Calculated properties

compound & space group & case & theory & result & lab value \\
\hline
V6O2N & P-31m & - & r2SCAN & ρ_calc 6.18 g cm⁻³; E_coh per atom 5.57 eV per atom; electronic DOS g(E_F) 0.747 per eV per atom & - \\
GaN: GaN with 1 C added and 2 N removed, in charge state −1, structure abd01a & - & - & our DFT code (PBEsol) & relative energy (starting structure = 0) -4.35 eV & - \\
TlAc2I2 & R-3m & - & rev-vdW-DF2 & magnetization M 0.00 μB per atom & - \\
sodium yttrium oxide (NaYO2) & R-3m & - & r2SCAN & ρ_calc 4.34 g cm⁻³; E_coh per atom 5.76 eV per atom & - \\
⅓ F + ⅓ NH2 + ⅓ OLi on diamond (111) at +3% strain & - & - & HSE06 & vacuum level relative to the conduction band minimum -2.41 eV & - \\
ordered Na2W0.625Mo0.375O4 & Cmm2 & - & r2SCAN & E_form -2.30 eV per atom & - \\
Th3CO3Se & R3m & - & HSE06 & calculated VBM–CBM gap 1.49 eV & - \\
BaMgSn & P4/nmm & (0 0 1) slab & r2SCAN & surface formation energy 0.30 J/m² & - \\
L21 Ni2MnSb & - & - & r2SCAN & ρ_calc 8.91 g cm⁻³; formation energy ΔE_cp relative to the most competing phases 109 meV/atom; E_coh per atom 3.96 eV per atom; electronic DOS g(E_F) 0.51 per eV per atom & - \\
ZrN/HfO2 (2.3 nm)/SiO2 (0.7 nm) stack with 2 Al and 1 Ti in the cap plane, 3 vacancies in the oxygen plane, 4 vacancies in the contact plane and 2 O in the second plane & - & - & PBE & interfacial work of separation 5.49 J/m² & - \\
rubidium aluminum molybdate (RbAlMo2O8) & P-3m1 & - & r2SCAN & volume per atom 16.7 Å³/atom & - \\
lithium hexafluoroplumbate (Li2PbF6) & P-31m & - & HSE06 & calculated VBM–CBM gap 5.42 eV & - \\
Ca in Al3Ga27In6N36 & - & - & VASP (PBE+U) & trap energy E_T − E_V 0.5689 eV; log10 hole capture coefficient -6.09 cm³/s; peak temperature in the DLTS spectrum 255 K; E_em 1.61 eV & - \\
SrYScO4 & P4122 & - & r2SCAN & volume per atom 15.4 Å³/atom & - \\
AcMgSi & I4/mmm & - & r2SCAN & E_form -0.49 eV per atom & - \\
monoclinic GaAlO3 & C2/m & - & r2SCAN+rVV10 & volume per atom 9.8 Å³/atom & - \\
Zr2CoAu2 & I4/mmm & - & LDA & volume per atom 16.9 Å³/atom & - \\
C in the Si(001) surface at a strain of +3% and As chemical potential Δμ = −0.1 eV & - & - & VASP (PBE) & excess surface free energy per unit area 0.519 J/m²; clearing chemical potential -0.829 eV; average surface stress f 1.67 N/m; distance to the nearest phase boundary 0.66 eV; E_seg 0.506 eV & - \\
BaCaSiS4 & Pnma & - & PBEsol & magnetization M 0.00 μB per atom & - \\
orthorhombic germanium monoselenide & - & - & HSE06 & calculated VBM–CBM gap 0.85 eV & band gap 1.0 eV (single crystal, optical absorption) \\
dinickel phosphide (Ni2P) & Pnma & - & PBEsol & magnetization M 0.00 μB per atom & - \\
manganese diiodide (MnI2) & P-3m1 & - & r2SCAN+rVV10 & ρ_calc 5.12 g cm⁻³; formation energy ΔE_cp relative to the most competing phases -313 meV/atom; E_coh per atom 2.94 eV per atom & density 5.04 g/cm³ (CdI2 type, from neutron lattice constants), cohesive energy 2.64 eV per atom (heats of formation) \\
Ca3Sn4Se7 & I4/mmm & - & r2SCAN+rVV10 & calculated E_g^dir 0.13 eV & - \\
YIr & Cmcm & - & r2SCAN+rVV10 & volume per atom 21.4 Å³/atom & YIr (Pm-3m): volume 19.65 Å³/atom (diffraction) \\
Heusler Co2ZrSn & Fm-3m & pair: Sn Zr & PET-OMATPES, in a cluster expansion on structures that the potential relaxed and DFT didn't & cluster-expansion antisite content at 1000 K based on a machine-learning force field 0.0 %; E_ord (MLIP-CE) 227 meV/atom & - \\
VO(PO4) & P4/n & - & r2SCAN & magnetization M 0.00 μB per atom & - \\
Pt/Co3/Pt1/Cu2 at −2% strain & - & - & spin-polarised PBEsol & work function 4.61 eV & - \\
simple cubic polonium & - & (11-23) slab & r2SCAN+rVV10 & surface formation energy 0.38 J/m² & - \\
CaAu2S2 & I41/amd & - & r2SCAN & E_form -0.97 eV per atom & - \\
PrAlGe & I41md & - & r2SCAN & ρ_calc 5.88 g cm⁻³; formation energy ΔE_cp relative to the most competing phases -70 meV/atom; electronic DOS g(E_F) 0.06 per eV per atom & - \\
TaAsS2 & R-3m & - & r2SCAN+rVV10 & E_form -0.88 eV per atom & - \\
CdInIO6 & P42nm & - & HSE06+D3 & magnetization M 0.00 μB per atom & - \\